DFT-HSE06 predicts that BaAgAuGeS4 (space group #5) has a calculated Eg^dir of 1.50 eV, a calculated energy gap including spin-orbit interaction of 1.48 eV and a calculated lowest direct energy gap with spin–orbit effects of 1.48 eV.

In experiments on CsCuBr3 (C2221), the volume is 30.98 Å³/atom (diffraction). r2SCAN+rVV10 predicts that cesium copper tribromide (space group #20) has a V/N of 29.8 Å³/atom.

r2SCAN+rVV10 shifted to the HSE06 gap predicts that C21H15BrN2S (space group P-1) has a calculated absorption onset energy minus bandgap of 0.05 eV, an optical absorption edge at 10 μm⁻¹ (direct transitions only) of 2.93 eV, a direct optical absorption coefficient α at λ = 589 nm of 0.00 per μm and an ideal solar conversion efficiency of a 0.5 micron thick PV cell without phonon-assisted absorption of 5.1 %.

DFT-r2SCAN predicts that YScPtAu (space group #99) has an Im ε_inter at ħω = 3 eV of 5.2 and an Im ε_inter at ħω = 5 eV of 10.